Relaxed structures from a DFT study of B on O's site in PbZrO3 (Pbam)

They can include metastable forms and reference structures, such as a clean host or a free molecule. Learned potentials proposed many of the starting structures, and made any amorphous part.

A periodic cell (BO47Pb16Zr16, charge -4, atomic moments summing to 0.5 μB), relaxed in r2SCAN:
80
Lattice="-5.9157 0 8.2202 5.9157 0 8.2202 0 11.8259 0" pbc="T T T"
O 0.168 2.795 1.757
O -0.324 9.16 1.843
B 0.058 5.969 2.141
O 0.108 0.055 2.382
Pb -1.253 4.699 3.881
Pb 1.248 7.209 3.976
Pb 1.194 1.376 4.136
O -1.215 1.728 4.107
O 1.487 3.962 4.144
O 1.278 10.064 4.101
Pb -1.194 10.448 4.075
O -1.453 7.912 4.153
O 0.058 0.042 5.845
O 0.009 5.934 5.821
O 2.989 5.865 5.823
O -2.98 5.956 5.75
O -2.946 0.015 6.011
O 3.036 11.75 5.999
Zr -1.513 1.512 6.166
Zr 4.362 1.518 6.192
Zr -4.368 4.448 6.169
Zr 1.53 4.423 6.221
Zr -1.535 7.398 6.213
Zr 4.383 7.363 6.162
Zr -4.346 10.332 6.19
Zr 1.534 10.341 6.15
O -2.902 2.969 6.349
O 2.926 2.903 6.372
O 2.839 8.801 6.402
O -2.969 8.889 6.354
O 0.072 2.913 6.521
O -0.104 8.966 6.476
Pb 1.587 7.466 8.149
Pb 4.675 10.378 8.145
O -1.191 1.057 8.205
O 4.667 1.111 8.229
Pb -4.679 1.552 8.189
O -4.053 4.676 8.194
O -1.477 7.053 8.242
O 4.051 7.189 8.225
Pb -1.229 10.277 8.16
O -4.713 10.649 8.223
O 1.202 10.704 8.212
Pb 1.185 1.571 8.278
Pb -1.54 4.373 8.329
O 1.514 4.873 8.252
Pb 4.732 4.76 8.611
Pb -4.683 7.067 8.581
O -2.86 2.804 9.815
O -0.038 3.049 9.91
O 2.566 8.728 9.98
O -3.238 8.6 10.136
O -0.277 9.113 10.069
O 2.834 2.8 10.214
Zr -1.496 1.392 10.296
Zr 4.388 1.479 10.275
Zr 1.533 4.434 10.284
Zr -1.489 7.412 10.285
Zr -4.377 10.324 10.265
Zr 1.496 10.427 10.281
Zr -4.25 4.28 10.372
Zr 4.278 7.579 10.362
O 3.154 11.641 10.428
O -2.836 11.673 10.416
O 0.218 0.235 10.53
O -2.645 5.629 10.537
O 0.088 6.026 10.639
O 2.851 5.995 10.803
O -1.294 1.818 12.326
O 1.256 4.048 12.335
O -1.446 7.767 12.341
O 1.29 10.099 12.331
Pb -1.282 4.565 12.382
Pb 1.438 7.248 12.357
Pb 1.207 1.511 12.491
Pb -1.162 10.235 12.507
O 0.027 5.959 14.012
O 0.026 0.033 14.102
O -0.222 9.054 14.526
O 0.154 2.836 14.615

A periodic cell (BO47Pb16Zr16, charge -3), relaxed in r2SCAN:
80
Lattice="-5.9157 0 8.2202 5.9157 0 8.2202 0 11.8259 0" pbc="T T T"
O 0.221 2.762 2.005
Zr 1.395 4.436 2.019
O -0.17 8.938 2.043
Zr -1.423 7.363 2.066
O -0.04 5.851 2.205
Zr 1.576 10.424 2.228
O -0.039 11.803 2.604
Pb 1.183 1.561 4.066
O -1.36 1.897 4.114
O 1.653 4.097 4.126
Pb 1.794 7.454 4.052
O -1.601 7.601 4.118
Pb -1.807 4.479 4.166
Pb -1.141 10.295 4.157
O 1.206 9.9 4.252
O -3.022 0.146 5.817
O -2.953 5.875 5.845
O 2.981 5.851 5.844
O -0.032 11.811 5.845
O 2.962 0.008 6.003
Zr -1.5 1.495 6.137
O -0.018 5.884 6.112
O -3.138 8.735 6.062
Zr 4.42 1.47 6.164
Zr 1.446 4.466 6.162
Zr -1.446 7.36 6.181
Zr 1.568 10.37 6.214
O -2.703 3.156 6.34
O 2.727 8.665 6.333
O 0.203 2.825 6.441
O -0.205 8.985 6.435
O 3.123 3.037 6.472
Pb -4.427 1.13 8.222
O 4.786 1.133 8.221
O -1.29 1.169 8.22
Pb 1.22 1.548 8.219
Pb -1.838 4.378 8.218
Pb 4.162 4.382 8.217
O -4.193 4.645 8.219
O 1.813 4.787 8.219
O 4.139 7.042 8.22
O -1.85 7.356 8.218
Pb 1.76 7.436 8.222
Pb -4.321 8.03 8.213
Pb -1.257 10.221 8.218
Pb 4.907 10.357 8.222
B -4.618 10.577 8.217
O 1.176 10.684 8.22
O 0.203 2.825 10.001
O 3.125 3.041 9.97
O -0.205 8.986 9.999
O -2.701 3.159 10.1
O 2.729 8.668 10.106
Zr 1.567 10.368 10.226
Zr -1.502 1.494 10.303
Zr 4.418 1.47 10.275
Zr 1.444 4.467 10.276
O -0.022 5.883 10.326
Zr -1.448 7.362 10.257
O 2.956 0.012 10.445
O -3.135 8.738 10.374
O -3.029 0.15 10.615
O -2.956 5.879 10.593
O 2.976 5.856 10.596
O -0.031 11.814 10.598
O 1.199 9.896 12.187
O -1.367 1.897 12.326
O 1.652 4.097 12.312
Pb -1.804 4.477 12.267
O -1.601 7.605 12.321
Pb -1.142 10.29 12.288
Pb 1.183 1.557 12.366
Pb 1.791 7.448 12.391
O -0.036 11.806 13.831
O -0.035 5.854 14.233
Zr 1.579 10.427 14.208
O 0.216 2.765 14.438
Zr 1.395 4.433 14.419
Zr -1.423 7.361 14.375
O -0.173 8.939 14.397

A periodic cell (BO47Pb16Zr16, charge -1), relaxed in r2SCAN with forces of up to 0.10 eV/Å left:
80
Lattice="-5.9157 0 8.2202 5.9157 0 8.2202 0 11.8259 0" pbc="T T T"
O -0.095 8.997 1.789
Zr -1.392 7.431 1.989
O 0.082 2.871 2.082
Zr 1.386 4.497 2.098
O -0.011 5.933 2.23
O -0.035 0.01 2.414
Pb 1.794 7.639 4.048
O -1.6 7.67 4.04
Pb 1.343 1.371 4.124
O 1.717 4.097 4.115
Pb -1.788 4.479 4.06
O 1.292 10.024 4.088
Pb -1.056 10.331 4.062
O -1.766 1.589 4.195
O -2.932 5.829 5.752
O -0.108 11.748 5.793
O 2.843 0.097 5.896
O 2.968 5.844 5.902
O -0.056 5.835 6.018
Zr 1.4 4.446 6.137
Zr -1.419 7.36 6.11
O -3.123 8.678 6.144
Zr -1.477 1.519 6.23
Zr 4.391 1.482 6.153
O -0.096 8.905 6.248
Zr 1.532 10.354 6.15
O 0.119 2.779 6.319
O 2.79 8.718 6.275
O 3.096 3.057 6.393
O -2.823 3.021 6.519
O -3.244 11.657 6.792
B -3.76 11.243 8.065
O 4.669 1.276 8.223
Pb 4.128 4.349 8.186
O -4.243 4.714 8.23
O 1.734 4.735 8.211
O 4.09 6.988 8.213
O -1.747 7.287 8.192
Pb 1.735 7.412 8.166
Pb -4.165 7.789 8.213
Pb -1.29 10.169 8.192
Pb 4.979 10.553 8.18
O 1.242 10.701 8.162
O -1.129 1.104 8.258
Pb 1.288 1.452 8.29
Pb -1.885 4.419 8.3
Pb -4.701 1.758 8.354
O -2.869 2.966 9.965
O 3.094 3.076 10.004
O 2.741 8.664 10.042
O -0.141 8.955 10.04
O 0.199 2.75 10.134
Zr -4.332 10.478 10.12
O 2.861 0.061 10.231
Zr 1.535 10.346 10.195
Zr -1.55 1.433 10.268
Zr 1.422 4.429 10.259
Zr -1.402 7.359 10.283
O -3.095 8.733 10.337
Zr 4.337 1.484 10.361
O 0.065 5.927 10.379
O -2.858 5.79 10.487
O 2.994 5.849 10.643
O -0.103 11.709 10.598
O -2.954 0.051 10.954
Pb 1.85 7.37 12.208
O 1.454 10.04 12.231
Pb -1.381 10.454 12.175
Pb 1.124 1.642 12.32
O -1.316 1.858 12.318
O 1.655 4.028 12.317
O -1.588 7.563 12.346
Pb -1.781 4.505 12.4
O -0.171 11.66 14.038
O -0.048 5.836 14.216
Zr 1.382 10.183 14.182
O 0.17 2.798 14.416
Zr 1.418 4.458 14.397
Zr -1.442 7.334 14.385
O -0.075 8.852 14.702

A periodic cell (BO47Pb16Zr16, charge +1), relaxed in r2SCAN with forces of up to 0.26 eV/Å left:
80
Lattice="-5.9157 0 8.2202 5.9157 0 8.2202 0 11.8259 0" pbc="T T T"
O 0.273 2.711 1.766
O -0.086 8.842 1.914
Zr -1.446 1.435 2.055
Zr 1.429 4.402 2.066
Zr -1.424 7.3 2.119
Zr 1.485 10.348 2.109
O -0.058 5.789 2.157
O -0.12 11.665 2.416
O -1.353 1.753 4.087
O 1.621 4.089 4.114
O -1.636 7.703 4.144
O 1.382 10.002 4.088
Pb -1.791 4.375 4.241
Pb 1.769 7.359 4.179
Pb -1.169 10.318 4.164
Pb 1.192 1.499 4.254
O -2.993 5.938 5.787
O 2.912 5.946 5.834
O -0.043 11.757 5.769
O 2.823 0.135 5.976
O -0.057 5.853 6.048
Zr 4.332 1.571 6.06
Zr -1.508 1.444 6.174
O -2.678 3.158 6.231
Zr 1.438 4.453 6.164
Zr -1.426 7.367 6.179
Zr -4.374 10.306 6.164
Zr 1.569 10.358 6.173
O 0.268 2.735 6.268
O 2.764 8.718 6.339
O -2.963 11.807 6.274
O -0.168 8.982 6.379
O 3.105 3.087 6.499
O -3.113 8.781 6.504
O 4.76 0.852 8.154
O -1 1.195 8.194
Pb 1.355 1.475 8.198
Pb -1.726 4.425 8.185
Pb 4.234 4.375 8.221
O -4.067 4.704 8.226
O 1.745 4.79 8.229
O -1.767 6.992 8.232
O 4.156 7.124 8.234
Pb 1.794 7.453 8.207
Pb -1.207 10.301 8.235
O 1.217 10.622 8.229
Pb -4.105 1.582 8.323
Pb -4.189 7.426 8.271
Pb 4.718 10.002 8.311
O -3.071 8.848 9.921
O 3.209 3.067 9.96
O -3.058 0.054 10.194
Zr -1.519 1.466 10.201
O 0.322 2.695 10.164
O 2.769 8.725 10.178
O -0.179 8.994 10.173
O -2.537 3.299 10.279
Zr 1.463 4.431 10.255
Zr -1.442 7.36 10.263
Zr 1.563 10.364 10.273
O 2.836 0.133 10.45
O -0.089 5.804 10.453
O -0.077 11.765 10.567
O 2.896 5.922 10.663
O -3.038 6.004 10.651
Pb 1.242 1.503 12.086
Pb -1.726 4.463 12.164
Pb -1.161 10.198 12.211
O -1.335 1.706 12.306
O 1.636 4.042 12.324
Pb 1.795 7.299 12.328
O -1.678 7.753 12.313
O 1.285 10.19 12.4
O 0.028 5.92 14.241
O -0.027 0.034 14.447
Zr 1.393 4.396 14.391
Zr -1.415 7.337 14.361
O -0.166 8.966 14.515
O 0.069 2.895 14.655
B 0.07 0.261 15.856

A periodic cell (BO47Pb16Zr16, charge +3), relaxed in r2SCAN with forces of up to 0.11 eV/Å left:
80
Lattice="-5.9157 0 8.2202 5.9157 0 8.2202 0 11.8259 0" pbc="T T T"
O -0.073 8.986 1.225
O 0.199 2.824 1.804
Zr 1.435 4.437 2.048
O 0.122 6.032 2.168
O 0.011 11.799 2.288
Pb 1.654 7.293 3.996
O -1.358 7.85 4.034
O 1.233 9.949 4.042
O -1.306 1.796 4.121
O 1.649 4.105 4.091
Pb 1.147 1.552 4.152
Pb -1.782 4.43 4.166
Pb -1.233 10.411 4.165
O 0.002 0.004 5.774
O -2.899 5.93 5.79
O 3.005 5.947 5.757
O 0.065 5.96 5.961
O 2.951 0.007 6.093
Zr 4.38 1.507 6.122
Zr -1.382 7.411 6.1
Zr 1.471 10.342 6.097
Zr -4.349 10.39 6.133
O -2.918 11.781 6.121
Zr -1.522 1.484 6.193
Zr 1.448 4.466 6.159
Zr 4.432 7.347 6.197
O 0.212 2.825 6.342
O -3.122 8.73 6.29
O -2.741 3.113 6.373
O 3.152 3.12 6.353
O 2.867 8.837 6.444
O -0.175 9.059 6.404
O -1.127 1.168 8.219
O 4.644 1.243 8.218
Pb -4.813 1.509 8.219
Pb 1.245 1.564 8.219
Pb -1.684 4.374 8.219
Pb 4.177 4.36 8.22
O -4.068 4.721 8.218
O 1.778 4.772 8.219
O 4.057 6.921 8.218
O -1.625 7.108 8.219
Pb -3.96 7.228 8.229
Pb 1.714 7.471 8.22
B -5.561 9.444 8.218
Pb -1.232 10.285 8.224
O 1.289 10.683 8.218
Pb 3.9 10.709 8.214
O 2.869 8.838 9.996
O -0.166 9.05 10.024
O 0.217 2.821 10.096
O -2.739 3.116 10.062
O 3.156 3.122 10.085
O -3.117 8.737 10.139
Zr -1.522 1.485 10.244
Zr 4.434 7.35 10.24
O 2.946 0.011 10.347
Zr 4.38 1.504 10.314
Zr 1.45 4.468 10.279
Zr -1.38 7.414 10.343
Zr 1.472 10.34 10.34
Zr -4.35 10.392 10.303
O -2.922 11.785 10.314
O 0.055 5.949 10.477
O -2.903 5.934 10.645
O 3.005 5.95 10.678
O -0.005 11.823 10.664
Pb 1.148 1.558 12.281
O -1.305 1.792 12.316
O 1.653 4.102 12.346
Pb -1.78 4.437 12.27
Pb -1.234 10.423 12.282
O -1.357 7.848 12.405
O 1.232 9.951 12.393
Pb 1.661 7.297 12.451
O 0.007 11.791 14.148
O 0.122 6.031 14.265
Zr 1.435 4.439 14.39
O 0.198 2.825 14.631
O -0.076 8.983 15.214

A periodic cell (BO47Pb16Zr16, charge -2, atomic moments summing to 0.6 μB), relaxed in r2SCAN with forces of up to 0.27 eV/Å left:
80
Lattice="-5.9157 0 8.2202 5.9157 0 8.2202 0 11.8259 0" pbc="T T T"
O 0.232 2.743 1.966
Zr 1.399 4.442 2.024
O -0.187 8.947 1.996
Zr -1.424 7.355 2.063
O -0.043 5.846 2.212
Zr 1.551 10.404 2.252
O -0.055 11.796 2.596
Pb 1.163 1.565 4.071
O -1.35 1.898 4.113
O 1.646 4.085 4.12
Pb 1.804 7.412 4.064
O -1.593 7.603 4.112
Pb -1.804 4.483 4.16
O 1.202 9.885 4.246
Pb -1.16 10.306 4.168
O -2.987 0.105 5.817
O -2.948 5.861 5.843
O 2.98 5.864 5.835
O -0.031 11.804 5.828
O -3.132 8.734 6.041
O 2.972 11.811 6.021
Zr -1.496 1.491 6.148
Zr 4.402 1.464 6.145
O -0.017 5.884 6.096
Zr 1.446 4.465 6.158
Zr -1.445 7.357 6.178
Zr 1.553 10.365 6.212
O 0.205 2.822 6.423
O -2.728 3.123 6.364
O 2.748 8.692 6.367
O -0.204 8.984 6.448
O 3.13 3.041 6.457
O 4.782 1.139 8.223
O -1.257 1.174 8.215
Pb -4.604 1.257 8.197
Pb 1.222 1.561 8.22
Pb -1.833 4.381 8.214
Pb 4.156 4.394 8.22
O -4.198 4.626 8.22
O 1.804 4.767 8.218
O 4.135 7.033 8.222
O -1.852 7.343 8.217
Pb 1.757 7.431 8.221
Pb -4.298 8.005 8.201
Pb -1.244 10.21 8.21
B -4.609 10.562 8.201
O 1.15 10.689 8.217
Pb 4.892 10.395 8.289
O 0.197 2.817 10.014
O 3.122 3.043 9.984
O -0.208 8.983 9.963
O -2.721 3.135 10.077
O 2.746 8.693 10.071
Zr 1.538 10.357 10.226
Zr -1.513 1.483 10.282
Zr 4.395 1.469 10.296
Zr 1.432 4.464 10.276
O -0.029 5.885 10.339
Zr -1.453 7.368 10.261
O -3.135 8.738 10.385
O 2.954 11.817 10.424
O -3.022 0.105 10.554
O -2.954 5.875 10.613
O 2.964 5.861 10.599
O -0.042 11.805 10.611
O 1.166 9.855 12.18
Pb 1.16 1.564 12.342
O -1.369 1.885 12.322
O 1.636 4.096 12.318
Pb -1.801 4.484 12.271
O -1.574 7.64 12.336
Pb -1.167 10.325 12.285
Pb 1.794 7.401 12.388
O -0.031 11.806 13.829
O -0.034 5.859 14.228
Zr 1.588 10.427 14.154
Zr 1.397 4.443 14.415
Zr -1.413 7.375 14.388
O 0.235 2.739 14.479
O -0.163 8.964 14.521

A periodic cell (BO47Pb16Zr16, atomic moments summing to 0.6 μB), relaxed in r2SCAN with forces of up to 0.25 eV/Å left:
80
Lattice="-5.9157 0 8.2202 5.9157 0 8.2202 0 11.8259 0" pbc="T T T"
O 0.299 2.673 1.823
O -0.095 8.83 1.888
Zr -1.442 1.431 2.047
Zr 1.426 4.423 2.05
Zr -1.44 7.278 2.117
O -0.067 5.768 2.188
O -0.141 11.63 2.356
O -1.345 1.714 4.082
O 1.625 4.041 4.111
Pb 1.806 7.481 4.052
O -1.557 7.646 4.124
O 1.341 10.025 4.081
Pb 1.179 1.55 4.212
Pb -1.799 4.415 4.231
Pb -1.151 10.291 4.19
O -2.935 5.876 5.809
O 2.95 5.897 5.846
O -0.041 11.753 5.795
O 2.849 0.116 5.996
Zr 4.322 1.595 6.042
O -0.057 5.845 6.094
Zr -1.489 1.449 6.172
Zr 1.441 4.475 6.151
Zr -1.408 7.377 6.177
O -3.139 8.702 6.155
Zr 1.569 10.371 6.16
O 0.255 2.743 6.277
O -2.694 3.119 6.25
O 2.761 8.715 6.329
O -0.173 9.008 6.346
Zr -4.392 10.338 6.303
O -2.949 11.798 6.311
O 3.068 3.065 6.53
O 4.774 0.899 8.127
O -1.005 1.148 8.197
Pb 1.372 1.479 8.2
Pb 4.196 4.381 8.219
Pb -1.786 4.48 8.159
O -4.116 4.564 8.218
O 1.747 4.793 8.23
O 4.121 7.104 8.238
O -1.739 7.215 8.237
Pb 1.774 7.48 8.215
Pb -1.167 10.315 8.247
O 1.236 10.587 8.243
Pb -4.11 1.589 8.289
Pb -4.24 7.792 8.285
Pb 4.676 10.005 8.323
O 3.206 3.036 9.924
O -3.067 0.065 10.145
Zr -1.497 1.464 10.203
O 0.339 2.672 10.161
O -2.543 3.258 10.232
O 2.777 8.721 10.196
O -0.153 8.979 10.196
Zr 1.464 4.446 10.262
Zr -1.419 7.363 10.276
O -3.09 8.755 10.274
Zr -4.435 10.375 10.269
Zr 1.556 10.356 10.332
O 2.828 0.134 10.441
O -0.111 5.757 10.412
O 2.93 5.87 10.645
O -0.089 11.74 10.582
O -2.988 5.932 10.653
Pb 1.253 1.505 12.106
Pb -1.728 4.476 12.135
O -1.365 1.706 12.288
O 1.659 4.006 12.319
O -1.604 7.695 12.345
Pb -1.133 10.182 12.275
O 1.265 10.169 12.438
Pb 1.805 7.44 12.479
O 0.059 5.944 14.21
O -0.052 0.06 14.382
Zr 1.386 4.412 14.387
Zr -1.43 7.31 14.374
O -0.201 8.976 14.544
O 0.054 2.903 14.599
B 0.027 0.224 15.805

A periodic cell (BO47Pb16Zr16, charge +2, atomic moments summing to 0.6 μB), relaxed in r2SCAN:
80
Lattice="-5.9157 0 8.2202 5.9157 0 8.2202 0 11.8259 0" pbc="T T T"
O -0.13 9.006 1.235
O 0.206 2.799 1.919
Zr 1.438 4.423 2.031
O 0.162 6.059 2.155
O -0.042 11.767 2.358
Pb 1.527 7.325 3.921
O -1.191 7.835 4.014
O 1.205 9.968 4.027
Pb 1.125 1.578 4.126
O -1.353 1.776 4.132
O 1.672 4.109 4.093
Pb -1.218 10.437 4.131
Pb -1.784 4.445 4.181
O -2.876 5.916 5.796
O 3.035 5.92 5.77
O -0.033 11.809 5.799
O 0.058 5.95 5.998
O 2.942 0.009 6.098
Zr 4.382 1.511 6.127
Zr -1.391 7.421 6.075
Zr 1.477 10.345 6.073
Zr -1.527 1.486 6.196
Zr 1.454 4.471 6.152
Zr 4.409 7.35 6.2
O -3.128 8.707 6.163
Zr -4.369 10.393 6.199
O -2.972 11.825 6.178
O 0.22 2.823 6.326
O -2.718 3.142 6.361
O 3.14 3.107 6.385
O 2.863 8.828 6.416
O -0.142 9.036 6.429
O -1.12 1.203 8.22
O 4.663 1.256 8.219
Pb -4.75 1.373 8.219
Pb 1.255 1.554 8.215
Pb -1.693 4.396 8.217
Pb 4.168 4.36 8.217
O -4.079 4.715 8.218
O 1.79 4.789 8.218
O 4.063 6.918 8.219
O -1.617 7.208 8.219
Pb -3.944 7.288 8.218
Pb 1.671 7.471 8.22
B -5.483 9.336 8.219
Pb -1.156 10.278 8.221
O 1.282 10.681 8.218
Pb 3.95 10.685 8.22
O 2.864 8.828 10.024
O -0.135 9.03 10.004
O 0.224 2.819 10.114
O -2.716 3.144 10.077
O 3.143 3.109 10.054
Zr -1.526 1.487 10.242
Zr 4.408 7.35 10.236
Zr -4.368 10.394 10.239
O -2.975 0.002 10.263
O 2.94 0.011 10.336
Zr 4.38 1.51 10.311
Zr 1.454 4.472 10.283
O -3.124 8.71 10.273
O 0.054 5.946 10.44
Zr -1.391 7.423 10.364
Zr 1.476 10.345 10.366
O -2.877 5.918 10.641
O -0.036 11.805 10.638
O 3.032 5.922 10.668
Pb 1.127 1.584 12.307
O -1.351 1.775 12.306
O 1.673 4.107 12.343
Pb -1.782 4.446 12.252
Pb -1.22 10.445 12.312
O -1.192 7.838 12.424
O 1.206 9.969 12.411
Pb 1.53 7.327 12.517
O -0.045 11.763 14.082
O 0.161 6.058 14.28
Zr 1.438 4.423 14.406
O 0.206 2.799 14.518
O -0.128 9.003 15.204

A periodic cell (BO47Pb16Zr16, charge +5), relaxed in r2SCAN with forces of up to 0.43 eV/Å left:
80
Lattice="-5.9157 0 8.2202 5.9157 0 8.2202 0 11.8259 0" pbc="T T T"
O 0.23 2.746 1.912
O -0.251 9.109 1.913
Zr 1.413 4.479 2.156
Zr -1.423 7.358 2.153
O 0.003 5.929 2.294
O 1.224 10.32 4.049
O -1.237 1.523 4.052
O 1.686 4.033 4.163
Pb -1.799 4.504 4.238
Pb 1.794 7.332 4.22
O -1.697 7.809 4.161
Pb 1.214 1.632 4.299
Pb -1.226 10.203 4.281
O -2.979 5.929 5.826
O 2.962 5.92 5.825
O -0.015 5.912 5.955
O -0.009 0.005 6.134
Zr -1.574 1.409 6.145
Zr -4.368 10.253 6.14
Zr 1.558 10.427 6.144
O 2.897 0.136 6.172
Zr 4.358 1.579 6.155
Zr 1.42 4.471 6.213
Zr -1.431 7.373 6.212
O -2.924 11.714 6.177
O 0.212 2.789 6.263
O -0.216 9.046 6.264
O -2.78 3.083 6.355
O 2.781 8.769 6.365
O 3.109 3.094 6.564
O -3.108 8.756 6.574
Pb 1.175 1.446 8.112
Pb -4.215 7.324 8.149
Pb -1.193 10.392 8.11
O -1.271 1.327 8.243
Pb -1.697 4.371 8.229
Pb 4.202 4.523 8.151
Pb 1.684 7.465 8.228
O 1.261 10.518 8.24
Pb -4.251 2.013 8.31
O -4.131 4.598 8.273
O 1.73 4.86 8.25
O -1.739 6.981 8.251
O 4.118 7.24 8.274
Pb 4.219 9.833 8.319
O 5.005 0.849 8.358
O -5.022 11.002 8.365
O 3.123 3.082 10.007
O -3.145 8.748 10.017
O -2.754 3.108 10.12
O 2.736 8.729 10.113
O 0.219 2.794 10.228
O -0.239 9.053 10.223
Zr -1.554 1.433 10.292
Zr 4.328 1.598 10.286
Zr 1.414 4.461 10.273
Zr -1.421 7.377 10.273
Zr -4.34 10.24 10.289
Zr 1.542 10.413 10.29
O -3.016 11.814 10.349
O 3.023 0.004 10.351
O 0.003 5.927 10.499
O -0.002 0.011 10.557
O -2.97 5.926 10.735
O 2.965 5.913 10.731
Pb 1.171 1.602 12.127
Pb -1.193 10.25 12.11
Pb -1.751 4.494 12.27
Pb 1.737 7.339 12.255
O -1.296 1.702 12.409
O 1.615 4.06 12.35
O -1.626 7.783 12.351
O 1.291 10.127 12.401
O -0.013 5.916 14.343
Zr 1.389 4.442 14.361
Zr -1.399 7.407 14.362
O -0.009 11.823 14.575
O 0.09 2.903 14.762
O -0.087 8.931 14.777
B -0.001 0 15.954

A periodic cell (BO47Pb16Zr16, charge +4, atomic moments summing to 0.4 μB), relaxed in r2SCAN with forces of up to 0.50 eV/Å left:
80
Lattice="-5.9157 0 8.2202 5.9157 0 8.2202 0 11.8259 0" pbc="T T T"
O 0.194 2.798 1.868
O -0.201 9.039 1.858
Zr 1.413 4.485 2.171
Zr -1.42 7.355 2.168
O -0.003 5.92 2.309
O -1.379 1.744 4.092
O 1.376 10.09 4.092
Pb -1.203 10.444 4.12
Pb 1.188 1.438 4.168
O 1.668 4.033 4.166
Pb 1.771 7.365 4.237
O -1.677 7.801 4.163
Pb -1.78 4.477 4.254
O -2.99 5.939 5.84
O 2.965 5.913 5.836
O -0.018 11.821 5.863
O -0.02 5.907 6.003
O 2.895 0.108 6.136
Zr 4.333 1.568 6.15
Zr -4.34 10.267 6.132
O -2.932 11.753 6.133
Zr -1.556 1.442 6.179
Zr 1.406 4.435 6.2
Zr -1.416 7.412 6.196
Zr 1.537 10.396 6.174
O 0.168 2.814 6.378
O -2.781 3.098 6.396
O 2.786 8.759 6.408
O -0.15 8.998 6.411
O 3.108 3.09 6.59
O -3.105 8.763 6.599
O -1.224 1.212 8.25
Pb 1.215 1.505 8.182
Pb -1.698 4.428 8.223
Pb 4.19 4.486 8.195
Pb -4.202 7.361 8.189
Pb 1.686 7.413 8.219
Pb -1.224 10.333 8.178
O 1.215 10.644 8.249
O 4.995 0.845 8.326
Pb -4.272 2.029 8.317
O -4.157 4.602 8.271
O 1.729 4.849 8.255
O -1.744 6.984 8.256
O 4.146 7.235 8.27
Pb 4.248 9.809 8.315
O -5.007 11.003 8.326
O 3.128 3.058 9.945
O -3.143 8.777 9.953
O -2.767 3.085 10.094
O 2.756 8.758 10.088
O 0.229 2.781 10.206
O -0.244 9.06 10.195
Zr -1.539 1.434 10.296
Zr 4.359 1.576 10.305
Zr 1.421 4.461 10.281
Zr -1.431 7.377 10.279
Zr -4.367 10.264 10.312
Zr 1.526 10.41 10.293
O 3.003 0.015 10.416
O -3.015 11.82 10.406
O -0.006 5.92 10.503
O -0.007 0.007 10.61
O -2.965 5.929 10.716
O 2.952 5.914 10.709
Pb 1.192 1.587 12.17
Pb -1.213 10.258 12.156
O 1.647 4.04 12.349
Pb -1.771 4.505 12.308
Pb 1.763 7.329 12.296
O -1.66 7.803 12.348
O -1.308 1.725 12.406
O 1.29 10.107 12.397
O -0.015 5.912 14.238
Zr 1.387 4.451 14.368
Zr -1.398 7.394 14.367
O -0.012 11.822 14.545
O 0.087 2.901 14.738
O -0.085 8.93 14.748
B 0 11.823 15.927

A periodic cell (BO47Pb16Zr16, charge -5), relaxed in r2SCAN with forces of up to 0.14 eV/Å left:
80
Lattice="-5.9157 0 8.2202 5.9157 0 8.2202 0 11.8259 0" pbc="T T T"
O 0.29 2.727 2.012
Zr 1.4 4.471 2.031
O -0.169 5.738 2.157
Zr 1.4 10.433 2.324
O 0.108 8.787 2.426
O -0.048 11.814 2.504
Pb 1.151 1.641 4.049
O -1.721 7.584 4.038
O -1.32 1.873 4.108
O 1.625 4.104 4.101
Pb -1.816 4.556 4.074
O 1.957 9.994 4.268
Pb -1.521 10.051 4.294
Pb 1.593 7.555 4.359
O -3.06 0.172 5.886
O -2.958 5.902 5.945
O -0.053 5.856 5.935
O 2.919 5.88 5.858
O 0.073 8.781 5.916
O -0.043 11.768 5.921
Zr -1.545 1.476 6.119
O -2.724 9.074 6.147
O 2.89 0.101 6.165
Zr 4.37 1.471 6.167
Zr 1.417 4.484 6.159
Zr -1.503 7.362 6.181
Zr 1.474 10.432 6.227
O -2.726 3.139 6.343
O 3.157 3.109 6.316
Zr 4.481 7.379 6.273
O 0.215 2.794 6.363
O 2.85 8.688 6.445
Pb -4.646 1.256 8.23
O -1.298 1.333 8.219
O 4.769 1.414 8.221
Pb 1.115 1.617 8.219
Pb -1.856 4.337 8.219
Pb 4.163 4.376 8.216
O -4.222 4.571 8.219
O 1.688 4.556 8.219
O 3.889 6.719 8.221
O -1.407 7.303 8.22
Pb 1.653 7.655 8.223
Pb -4.713 7.996 8.239
O 1.311 10.208 8.22
Pb 4.9 10.194 8.196
Pb -2.112 10.264 8.217
B -4.55 10.421 8.223
O 2.862 8.69 10.005
O 0.213 2.796 10.075
O -2.725 3.141 10.09
O 3.161 3.114 10.124
Zr 4.495 7.387 10.16
Zr 1.466 10.431 10.215
O 2.892 0.095 10.265
Zr -1.546 1.476 10.32
Zr 4.366 1.466 10.271
Zr 1.413 4.482 10.277
Zr -1.501 7.364 10.262
O -2.709 9.077 10.29
O -2.963 5.903 10.489
O -0.053 5.853 10.502
O 0.084 8.775 10.511
O -0.041 11.776 10.513
O -3.071 0.181 10.552
O 2.906 5.896 10.588
Pb 1.632 7.537 12.061
Pb -1.512 10.045 12.159
O 1.941 10 12.175
O -1.325 1.88 12.328
O 1.626 4.112 12.335
Pb 1.149 1.641 12.393
Pb -1.814 4.556 12.357
O -1.718 7.584 12.399
O -0.029 0.018 13.917
O 0.027 8.859 14.059
Zr 1.396 10.437 14.12
O -0.155 5.758 14.278
O 0.279 2.744 14.424
Zr 1.401 4.473 14.406
